Calculations on tetragonal GaZnCuIr [I-4m2] with r2SCAN+SOC yield an average volume per atom of 13.3 Å³/atom.
With r2SCAN, we obtain for monoclinic Ag8AuPt2 [C2/m] an average volume per atom of 16.8 Å³/atom.
With rMS-RPBEl, we obtain for Y2O2Cl5 [Cmmm] an average volume per atom of 28.7 Å³/atom.
Calculations on monoclinic Mo5Ta [C2/m] with SOGGA yield an average volume per atom of 15.6 Å³/atom.
With MACE-MPA-0 (machine-learned potential), we obtain for Mg3ScNi4 [P4/mmm] an average volume per atom of 14.6 Å³/atom.
Calculations on monoclinic Pd6Pt3Al2Li [C2/m] with r2SCAN+SOC yield an average volume per atom of 14.5 Å³/atom.
Calculations on Rh2NiAl3 [P2/m] with HISS yield an average volume per atom of 12.6 Å³/atom.
As measured, Co3Ta (Pm-3m) has a volume of 12.36 Å³/atom (diffraction). Calculations on tetragonal Co3Ta [I4/mmm] with r2SCAN (remark: doubtful) yield an average volume per atom of 12.1 Å³/atom.
Calculations on monoclinic Au3AgCa2Ge2S8 [P2] with r2SCAN yield an average volume per atom of 23.6 Å³/atom.
Calculations on tetragonal AgNbGe2 [P4/nmm] with PBEsol yield an average volume per atom of 16.4 Å³/atom.
With r2SCAN, we obtain for tetragonal B4Si4Ge4AsP3 [P-4] an average volume per atom of 16.2 Å³/atom.
Calculations on AlTaSe3S [C2/m] with rev-vdW-DF2 yield an average volume per atom of 22.5 Å³/atom.
With PBEsol, we obtain for Ba8As4SeS [F-43m] an average volume per atom of 43.4 Å³/atom.
Calculations on orthorhombic Ru3Cr [Pmmn] with r2SCAN+rVV10 yield an average volume per atom of 12.9 Å³/atom.
With PET-OMAD-S+D3(BJ) (machine-learned potential), we obtain for tetragonal germanium ditelluride [I-42d] an average volume per atom of 27.6 Å³/atom.
With PBEsol, we obtain for monoclinic Ac4Se2TeSH4 [C2/m] an average volume per atom of 21.6 Å³/atom.
Calculations on monoclinic GaFe5 [C2/m] with MACE-MPA-0 (machine-learned potential) yield an average volume per atom of 12.2 Å³/atom.
Calculations on BeZnSiGeAs4 [C2] with PBEsol yield an average volume per atom of 20.6 Å³/atom.
As measured, UPS (P4/nmm) has a volume of 19.34 Å³/atom (diffraction). With PET-OMat-S (machine-learned potential), we obtain for tetragonal UPS [P4/nmm] an average volume per atom of 18.6 Å³/atom.
Calculations on PbAl2TiO6 [C2/c] with PBEsol yield an average volume per atom of 13.4 Å³/atom.
With SevenNet-l3i5 (machine-learned potential), we obtain for MoWFe6Si4 [I4/mmm] an average volume per atom of 11.8 Å³/atom.
Calculations on Ni5Au [Cmmm] with PBEsol yield an average volume per atom of 11.5 Å³/atom.
With PET-MAD-S 1.6 (machine-learned potential), we obtain for monoclinic AuLaGe2 [P2_1/m] an average volume per atom of 22.2 Å³/atom.
With MACE-MPA-0 (machine-learned potential), we obtain for tetragonal NiPtRhW [I-4m2] an average volume per atom of 14.1 Å³/atom.